Calculated properties

Q: What does DFT-r2SCAN give for the neutral Se$_{\mathrm{i}}$ defect in ordered W$_{0.75}$Mo$_{0.25}$SeTe (Cm, no. 8) (24-atom cell, from the pure elements) (remark: doubtful: it includes the strain energy of another functional's geometry)?
A: The energy of formation is 4.38 eV.

Task: estimate the PBEsol+D3 result for Sb4Se3Te2S (Cm).
Answer: V/N 27.3 Å³/atom

Q: What does DFT-HSE06 give for NaCl-type rubidium bromide?
A: The computed minimum vertical band gap is 5.494 eV.
Measurements on it find a band gap of 7.7 eV (single crystal).

Task: estimate the PBE+D3(BJ) result for a sheet of InGaS2 (P63mc) (2 layers) (remark: doubtful).
Answer: E$_{vac}$ − E$_{VBM}$ 5.71 eV

Q: What does DFT (LDA) give for antimony incorporated on the tungsten sublattice in WVS2Se2 (P3m1) (1 in 4)?
A: The D(E) averaged from about 0.4 eV below to about 0.4 eV above E$_{F}$ is 0.527 states/eV per atom, the degree of spin polarisation around E$_{F}$ is -9.63 %, the M$_{tot}$ per cell is 1.932 Bohr magnetons and the highest spin magnetic moment among all atomic sites is 0.491 Bohr magnetons.

Q: What does PBE+D3(BJ) give for the neutral V$_{\mathrm{In}}$ defect (site 1 of 2) in indium(II) sulfide (P-6m2, no. 187) (under +3% of biaxial strain in the (0001) plane, 32-atom cell) (remark: doubtful: the moment doesn't fit the electron count, so bands are partly filled on this k-mesh)?
A: The computed widest DOS gap near the Fermi level E$_{F}$ is 0.235 eV and the computed HOMO-LUMO energy gap ΔE$_{HL}$ is 0.000 eV.
In the lab, undoped InS (β, orthorhombic, Pnnm) shows a band gap of 2.07 eV (indirect).

Q: What does DFT (LDA) give for ordered Sn$_{0.2}$Ge$_{0.8}$ (Cm, no. 8)?
A: The D(E) averaged from about 0.4 eV below to about 0.4 eV above E$_{F}$ is 0.050 states/eV per atom.

Task: estimate the DFT-PBE result for TiTaAgAl$_{3}$ (Amm2, no. 38).
Answer: computed E$_{g}$ 0.00 eV

Task: estimate the MACE-MPA-0 (machine-learned potential) result for the Y$_{\mathrm{Zr}}$ defect (site 1 of 2) in ordered Hf$_{0.25}$Zr$_{0.75}$O$_{2}$ (I-42m, no. 121) (1 in 12).
Answer: energy of substitution 1.03 eV

Task: estimate the DFT-PBEsol result for a (11-20)-oriented surface of NiTeSe (P3m1, no. 156) (9.3 Å film).
Answer: γ$_{surf}$ 0.77 J m⁻²

Task: estimate the revPBE result for a (10-10)-oriented surface of Mg$_{6}$SeTe$_{5}$ (P-3m1, no. 164) (3.6 Å film).
Answer: E$_{vac}$ − E$_{VBM}$ 4.23 eV

Task: estimate the vdW-DF result for the Li$_{\mathrm{Au}}$ defect in LaAu (Cmcm, no. 63) (under -0.5% of biaxial strain in the (001) plane, 1 in 12).
Answer: D(E) averaged from about 0.4 eV below to about 0.4 eV above E$_{F}$ 0.889 states/eV per atom

Task: estimate the PBE+D3(BJ) result for TiBr$_{3}$Cl (C2, no. 5).
Answer: harmonic average of the effective mass of holes over crystal directions 1.046 m_e and mixing enthalpy with respect to C2/c TiCl$_{4}$ and C2/c TiBr$_{4}$ 3.382 meV/atom

Q: What does DFT-r2SCAN give for a neutral Zn vacancy in ZnIn2Se4 (I-4) (under -1% of biaxial strain in the (001) plane, 35-atom cell) (remark: doubtful)?
A: The M$_{tot}$ per cell is 0.250 Bohr magnetons and the highest spin magnetic moment among all atomic sites is 0.039 Bohr magnetons.

Task: estimate the DFT-r2SCAN result for a thin (010)-oriented layer of MgIn$_{2}$ (about 9 Å thick ({001} on the underlying tetragonal axes), with Cd for the outermost In).
Answer: electron work function 3.80 eV

Q: What does DFT-PBE give for the neutral V$_{\mathrm{O}}$ defect (next to 1 Tc) in Ag$_{2}$ReTcO$_{8}$ (I-4, no. 82) (24-atom cell, from the pure elements)?
A: The energy of formation is 3.05 eV.

Q: What does DFT-PBEsol give for ordered GeZr$_{0.5}$Ti$_{0.5}$O$_{4}$ (I-4, no. 82)?
A: The static dielectric constant is 25.7.

Q: What does DFT-PBE give for a (110)-oriented surface of cubic double perovskite Ba$_{2}$CaOsO$_{6}$ (9.0 Å film)?
A: The γ$_{surf}$ is 0.88 J m⁻².

Task: estimate the WC result for the (10-10) surface of NiAs-type CrSb (P63/mmc) (3.4 Å film).
Answer: electron work function 4.71 eV

Q: What does DFT-PBEsol give for W substituting for Ga in wurtzite GaN (P63mc) (under +0.75% of biaxial strain in the (0001) plane, 1 in 18) (remark: doubtful: it includes the strain energy of another functional's geometry)?
A: The energy of substitution is 4.08 eV.

Task: estimate the DFT (LDA) result for the (10-10) surface of RbC8 (P6/mmm) (12.8 Å film).
Answer: D(E) averaged from about 0.2 eV below to about 0.2 eV above E$_{F}$ 0.533 states/eV per atom

Q: What does DFT-PBEsol give for a (10-10)-oriented surface of magnesium telluride (P6$_{3}$mc, no. 186) (7.9 Å film)?
A: The E$_{vac}$ − E$_{VBM}$ is 5.73 eV.

Q: What does DFT (LDA) give for rutile chromium(IV) oxide (P4$_{2}$/mnm, no. 136)?
A: The D(E) averaged from about 0.4 eV below to about 0.4 eV above E$_{F}$ is 0.403 states/eV per atom, the degree of spin polarisation around E$_{F}$ is 76.07 % and the highest spin magnetic moment among all atomic sites is 1.815 Bohr magnetons.

Task: estimate the DFT-PBE result for the (110) surface of zinc-blende GaAs (F-43m) (4.1 Å film).
Answer: ⟨d$_{NN}$⟩ 2.438 angstrom, slab thickness between the outermost nuclei 2.544 angstrom and minimum interatomic distance 2.438 angstrom

Q: What does MS2 give for ordered ZnS$_{0.5}$Se$_{0.5}$ (P3m1, no. 156) (under +1% of biaxial strain in the (0001) plane)?
A: The computed widest DOS gap near the Fermi level E$_{F}$ is 1.719 eV and the computed HOMO-LUMO energy gap ΔE$_{HL}$ is 1.719 eV.

Q: What does PBE+D3(BJ) give for the neutral V$_{\mathrm{Ge}}$ defect in ordered Ge$_{0.5}$Si$_{0.5}$O$_{2}$ (Cmmm, no. 65) (24-atom cell) (remark: doubtful: the moment doesn't fit the electron count, so bands are partly filled on this k-mesh)?
A: The computed widest DOS gap near the Fermi level E$_{F}$ is 3.204 eV and the computed HOMO-LUMO energy gap ΔE$_{HL}$ is 0.000 eV.

Task: estimate the PET-OMat-S+D3(BJ) (machine-learned potential) result for a neutral In-on-Ga antisite (next to 1 Ga and 3 Se) in In2Ga2Se3Te (P1) (under +1% of biaxial strain in the (100) plane (on the ordered crystal's own axes), 32-atom cell, from the pure elements).
Answer: energy of formation -0.03 eV

Task: estimate the DFT-PBEsol result for the neutral N$_{\mathrm{i}}$ defect in fcc copper (27-atom cell).
Answer: D(E) averaged from about 0.4 eV below to about 0.4 eV above E$_{F}$ 0.312 states/eV per atom

Q: What does r²SCAN+rVV10 give for the (010) surface of SnSiO4 (Cmmm) (13.0 Å film)?
A: The E$_{vac}$ − E$_{VBM}$ is 7.63 eV.

Task: estimate the DFT-PBEsol result for the (11-20) surface of TaSiC2 (P3m1) (6.4 Å film).
Answer: γ$_{surf}$ 2.23 J m⁻²

Task: estimate the PBE+D3(BJ) result for ordered W$_{0.5}$Mo$_{0.5}$Se$_{2}$ (P-6m2, no. 187) (under +0.75% of biaxial strain in the (0001) plane).
Answer: a-axis lattice constant 3.301 angstrom and cell length c 12.70 angstrom

Task: estimate the vdW-DF-cx result for paraelectric antimony sulfide iodide.
Answer: computed widest DOS gap near the Fermi level E$_{F}$ 1.518 eV and computed HOMO-LUMO energy gap ΔE$_{HL}$ 1.518 eV
Experiment gives it a band gap of 1.88 eV.